## calcium selenate (CaSeO<sub>4</sub>) (space group I4<sub>1</sub>/a, tetragonal)
DFT-r2SCAN results
α<sub>V</sub>/3 at 300 K (r2SCAN, full QHA): 15.4 ×10⁻⁶ K⁻¹
percentage of the positive CTE contribution offset by negative-Grüneisen modes at 300 K (r2SCAN): 0.00 %

## Au1 Hf1 Ti1 W1 (space group P4/nmm, tetragonal)
DFT-r2SCAN results
α<sub>V</sub>/3 at 300 K (r2SCAN, full QHA): 9.0 ×10⁻⁶ K⁻¹
percentage of the positive CTE contribution offset by negative-Grüneisen modes at 300 K (r2SCAN): 0.00 %
r²SCAN coefficient of thermal expansion along the direction of lowest expansion at 300 K: 5.0 ×10⁻⁶ K⁻¹
maximum coefficient of linear thermal expansion in any direction at 300 K (r2SCAN): 15.7 ×10⁻⁶ K⁻¹

## pyrite-type SiN<sub>2</sub>
DFT-r2SCAN results
α<sub>V</sub>/3 at 300 K (r2SCAN, full QHA): 3.2 ×10⁻⁶ K⁻¹
percentage of the positive CTE contribution offset by negative-Grüneisen modes at 300 K (r2SCAN): 0.00 %

## Rb8Sr6Lu6SnTe7O42 (space group R-3)
DFT-r2SCAN results
α<sub>V</sub>/3 at 300 K (r2SCAN, full QHA): 8.5 ×10⁻⁶ K⁻¹
percentage of the positive CTE contribution offset by negative-Grüneisen modes at 300 K (r2SCAN): 0.00 %

## Ga2 S2 Th3 (space group R-3m, rhombohedral)
DFT-r2SCAN results
α<sub>V</sub>/3 at 300 K (r2SCAN, full QHA): 10.3 ×10⁻⁶ K⁻¹
percentage of the positive CTE contribution offset by negative-Grüneisen modes at 300 K (r2SCAN): 0.00 %

## hexagonal rhenium diboride
DFT-r2SCAN results
α<sub>V</sub>/3 at 300 K (r2SCAN, full QHA): 3.9 ×10⁻⁶ K⁻¹
percentage of the positive CTE contribution offset by negative-Grüneisen modes at 300 K (r2SCAN): 0.00 %
observed: linear thermal expansion coefficient 4.5 10⁻⁶/K (in the basal plane, 300 K, high-temperature X-ray powder diffraction)

## Al2 O6 Sc1 Y1 (space group Pmn2<sub>1</sub>, orthorhombic)
DFT-r2SCAN results
α<sub>V</sub>/3 at 300 K (r2SCAN, full QHA): 7.4 ×10⁻⁶ K⁻¹
percentage of the positive CTE contribution offset by negative-Grüneisen modes at 300 K (r2SCAN): 0.00 %

## ScHg2Sn (space group P4/mmm)
r²SCAN+rVV10 results
α<sub>V</sub>/3 at 300 K (r2SCAN, full QHA): 26.8 ×10⁻⁶ K⁻¹
percentage of the positive CTE contribution offset by negative-Grüneisen modes at 300 K (r2SCAN): 0.00 %

## Co3 Mo4 Si5 (space group Amm2, orthorhombic)
DFT-r2SCAN results
α<sub>V</sub>/3 at 300 K (r2SCAN, full QHA): 8.2 ×10⁻⁶ K⁻¹
percentage of the positive CTE contribution offset by negative-Grüneisen modes at 300 K (r2SCAN): 0.00 %

## ZrO2 (space group P42/nmc)
DFT-r2SCAN results
α<sub>V</sub>/3 at 300 K (r2SCAN, full QHA): 11.5 ×10⁻⁶ K⁻¹
percentage of the positive CTE contribution offset by negative-Grüneisen modes at 300 K (r2SCAN): 0.00 %
observed: linear thermal expansion coefficient 10.5 10⁻⁶/K (tetragonal, ceramic, 303 to 873 K, Y2O3-stabilised (Y-TZP))

## aragonite-type strontium carbonate
DFT-r2SCAN results
α<sub>V</sub>/3 at 300 K (r2SCAN, full QHA): 20.8 ×10⁻⁶ K⁻¹
percentage of the positive CTE contribution offset by negative-Grüneisen modes at 300 K (r2SCAN): 0.00 %
r²SCAN coefficient of thermal expansion along the direction of lowest expansion at 300 K: 9.4 ×10⁻⁶ K⁻¹
maximum coefficient of linear thermal expansion in any direction at 300 K (r2SCAN): 36.7 ×10⁻⁶ K⁻¹

## Al9 Ga6 Ru1 Sc16 (space group Fm-3m, cubic)
DFT-r2SCAN results
α<sub>V</sub>/3 at 300 K (r2SCAN, full QHA): 14.1 ×10⁻⁶ K⁻¹
percentage of the positive CTE contribution offset by negative-Grüneisen modes at 300 K (r2SCAN): 0.00 %

## BiPO4 (space group P213)
DFT-r2SCAN results
α<sub>V</sub>/3 at 300 K (r2SCAN, full QHA): 16.3 ×10⁻⁶ K⁻¹
percentage of the positive CTE contribution offset by negative-Grüneisen modes at 300 K (r2SCAN): 1 %